DFT results

| Crystal | Symmetry | System | Theory | Remark | Result | experimental value |
|---|---|---|---|---|---|---|
| cubic Ir(111)/face-centered cubic Ag(111), coincidence cell 3 | - | - | r2SCAN+rVV10 | - | separation work 3.09 J/m2; shortest interfacial contact distance 2.65 Å; junction contact potential 1.06 eV | - |
| Pm-3m LaSn3(100) on R-3m AgInO2(01-12) | - | - | r2SCAN+rVV10 | - | shortest interfacial contact distance 2.29 Å; interfacial dipole shift -1.02 eV | - |
| Ti3In | I4/mmm | no spin | DFT (r2SCAN) | - | calculated VBM–CBM gap 0.00 eV | - |
| fcc Pt(100)/orthorhombic AlGaN$_{2}$(100) [wurtzite (11-20)], coincidence cell 4 | - | - | r2SCAN+rVV10 | this method failed a lab check: work of separation | separation work 2.90 J/m2 | - |
| AgHf on amorphous Al2O3 | - | - | DFT (r2SCAN) | a learned potential made the glass; this method failed a lab check: effective work function on HfO₂ | effective work function 3.82 eV | - |
| tetragonal Mo$_{2}$B(001)/cubic NaCl(100) | - | - | r2SCAN+rVV10 | this method failed a lab check: work of separation | separation work 0.457 J/m2 | - |
| Pnnm NiSb2(010) on R-3m B(01-12) | - | - | r2SCAN+rVV10 with HSE06 band edges | this method failed a lab check: a barrier's change between two metals on one substrate | Φ$_{Bn}$ 1.83 eV; Φ$_{Bp}$ 0.225 eV | - |
| amorphous SiO2/HfO2 with an oxide layer of Al | - | - | DFT (r2SCAN) | a learned potential made the glass | added thickness 1.96 Å; energy per cation with respect to the bulk crystalline oxide 0.407 eV | - |
| cubic NaCl(100)/β-In$_{2}$S$_{3}$(001) interface | - | - | r2SCAN+rVV10 with HSE06 band edges | - | hole barrier from NaCl into In$_{2}$S$_{3}$ -1.64 eV; electron barrier from In$_{2}$S$_{3}$ into NaCl 3.11 eV | - |
| anti-CdI2-type ditantalum carbide | - | - | DFT (r2SCAN) | - | mean atomic volume 13.8 Å^3/atom | volume = 13.77 Å³/atom (293 K, diffraction) |
| cubic BaF$_{2}$(111)/monoclinic Bi$_{2}$Se$_{3}$O$_{10}$(110) interface | - | - | r2SCAN+rVV10 with HSE06 band edges | - | hole barrier from BaF$_{2}$ into Bi$_{2}$Se$_{3}$O$_{10}$ -1.46 eV; electron barrier from Bi$_{2}$Se$_{3}$O$_{10}$ into BaF$_{2}$ 2.68 eV | - |
| vertical ZrSSe/PtS$_{2}$ heterostructure of monolayers | - | - | HSE06 with r2SCAN's spin-orbit shift | - | calculated band gap E$_{g}$ of PtS$_{2}$ 2.62 eV; calculated band gap E$_{g}$ of ZrSSe 1.38 eV | - |